[rev-vdW-DF2] W3MoS5Se3 (space group Pm), at 8 GPa: d_max from W to its first coordination shell = 2.515 angstrom, relative volume variation = -10.46 %
[MACE-MPA-0 (machine-learned potential)] monoclinic W3Ag (space group #10), +0.5% biaxial strain in the (001) plane: cell volume per atom = 16.2 Å³ per atom
[WC] L12 TaIr3 (space group #221), +1.5% biaxial strain in the (001) plane: electronic DOS in a window of about ±0.2 eV centered on the Fermi energy = 0.384 states/eV per atom, average electron speed at the Fermi level = 5.928 10⁵ m/s
[DFT-r2SCAN] fcc Rh: cell volume per atom = 13.8 Å³ per atom [observed: volume 13.75 Å³/atom (diffraction)]
[WC] rhombohedral Ta2NbCo9 (space group #160): electronic DOS in a window of about ±0.4 eV centered on the Fermi energy = 1.081 states/eV per atom
[PBE+D3(BJ)] cubic LiAgS (space group #216): E_form = -0.75 eV atom⁻¹
[DFT-PBEsol] theta-Al2O3, +3% biaxial strain in the (001) plane: calculated band gap = 4.15 eV [observed: unstrained Al2O3 (θ, C2/m): band gap 7.4 eV]
[DFT-PBE] tetragonal Sc4Ga3AlN8 (space group #81): effective mass of electrons = 0.77 m0
[DFT-r2SCAN] orthorhombic LaMnO3 (space group #62), +0.8% biaxial strain in the (001) plane: d_max from La to its first coordination shell = 2.790 angstrom, perpendicular strain ε⊥ along the (001) normal = -0.740 %
[DFT-PBE] rhombohedral Cd3Mg (space group #166): electronic DOS in a window of about ±0.2 eV centered on the Fermi energy = 0.349 states/eV per atom, average electron speed at the Fermi level = 10.70 10⁵ m/s
[PET-OMat-S (machine-learned potential)] hexagonal TaP (space group #187): bulk modulus = 197 GPa [observed: TaP (I41md): bulk modulus 225 GPa (synchrotron XRD in a diamond anvil cell)]
[DFT-PBEsol] trigonal Mg4S2SeTe (space group #156): lowest zone-center optical phonon frequency (negative if imaginary) = 35.18 cm⁻¹
[PBE+D3(BJ)] trigonal ReSSe (space group #164): cell volume per atom = 17.9 Å³ per atom
[DFT-PBEsol] pyrochlore Lu2Zr2O7 (space group #227): calculated lowest direct bandgap = 2.260 eV
[PBE+D3(BJ)] InGaS2 (space group R3m): elastic tensor component C13 = 11.67 GPa, elastic tensor component C33 = 37.20 GPa, elastic tensor component C44 = 11.78 GPa, Poisson's ratio νH in the Hill approximation = 0.241
[DFT-r2SCAN] M-type LuTaO4 (space group C2/c): cell volume per atom = 11.9 Å³ per atom [observed: LuTaO4 (P2/c): volume 11.92 Å³/atom (diffraction)]
[EAM (force field)] hcp Ru (space group P63/mmc), at 2 GPa: lowest zone-center optical phonon frequency (negative if imaginary) = 154.8 cm⁻¹
[DFT-r2SCAN] monoclinic Ni4HCl (space group #10): electronic DOS in a window of about ±0.2 eV centered on the Fermi energy = 0.825 states/eV per atom, spin polarization near the Fermi level = -84.09 %, largest atomic spin magnetic moment = 0.698 Bohr magnetons
[SevenNet-l3i5 (machine-learned potential)] HfWTi2Si4 (space group Pm): G_VRH = 64.45 GPa, VRH Young's modulus = 171.8 GPa, Poisson's ratio νH in the Hill approximation = 0.333, polycrystalline longitudinal sound velocity = 5.769 km s⁻¹, aggregate shear-wave velocity VS = 2.886 km s⁻¹, Debye characteristic temperature from elastic data = 388.2 K
[SevenNet-l3i5 (machine-learned potential)] rhombohedral PbLa2TiO6 (space group #148): cell volume per atom = 15.5 Å³ per atom
[DFT-PBEsol] rhombohedral HfTaCSi (space group #160): ρ_calc = 11.49 g/cm^3, average nearest-neighbor distance = 2.330 angstrom, lattice constant a = 3.163 angstrom, unit-cell edge length c = 19.99 angstrom, mean bond length between the Ta site and its 3 nearest neighbours = 2.180 angstrom
[MACE-MPA-0 (machine-learned potential)] Pb2CGe (space group P3m1): lowest zone-center optical phonon frequency (negative if imaginary) = 15.15 cm⁻¹
[PET-OMAD-S (machine-learned potential)] orthorhombic ZrVW (space group #74), +1.2% biaxial strain in the (010) plane: cell volume per atom = 17.2 Å³ per atom
[RPBE] Ge3Si3N8 (space group R-3m), +1.5% biaxial strain in the (0001) plane, other dimensions held: calculated lowest direct bandgap = 2.579 eV